First-principles data

- Ag$_{2}$BaO$_{2}$ [I4$_{1}$/amd, No. 141]: MACE-MPA-0 (machine-learned potential) atomic volume 20 Å³/atom
- Sc2TaNbO8 [P2], +1.2% uniaxial strain along [100]: DFT-PBEsol electron band mass 1.96 m0
- FeSi$_{2}$ [Fm-3m, No. 225]: DFT-PBEsol (remark: doubtful) net magnetic moment μ 0.1 μ_B/atom
- LiCo3O6 [C2/m], -1% biaxial strain in the (001) plane: PET-OMat-S (machine-learned potential) atomic volume 10 Å³/atom
- ordered Sc$_{0.75}$In$_{0.25}$N [P2$_{1}$/m, No. 11], -0.75% [100] uniaxial strain: DFT-r2SCAN atomic volume 12 Å³/atom
- Pb$_{2}$SrBaO$_{6}$ [P4/mmm, No. 123]: DFT-PBE atomic volume 16 Å³/atom
- NiO [P6$_{3}$/mmc, No. 194]: DFT-PBEsol atomic volume 10 Å³/atom; vs experiment: NiO (Fm-3m): volume 9.12 Å³/atom (diffraction)
- quartz (SiO$_{2}$) [P3$_{1}$21, No. 152]: revPBE+D3(BJ) (remark: doubtful: it includes the strain energy of another functional's geometry) total energy with respect to the P41212 structure -25.49 meV/atom
- Zr$_{2}$ScZn [Pmm2, No. 25], P = 6 GPa: vdW-DF-C09 atomic volume 19 Å³/atom
- TaHf$_{2}$VO$_{8}$ [Cmm2, No. 35]: DFT-PBEsol N(E) within ~0.4 eV of E$_{F}$ 0.316 states/eV per atom, spin polarization around the Fermi energy 99.71 %, max. atomic spin moment m$_{s}$ 1.747 Bohr magnetons
- BaPbZr2O6 [Pmm2]: DFT-r2SCAN electron band mass 0.72 m0
- ZrCaO$_{3}$ [P3m1, No. 156], +1% (0001) biaxial strain: GW (G0W0@PBE) calculated minimum direct band gap 5.406 eV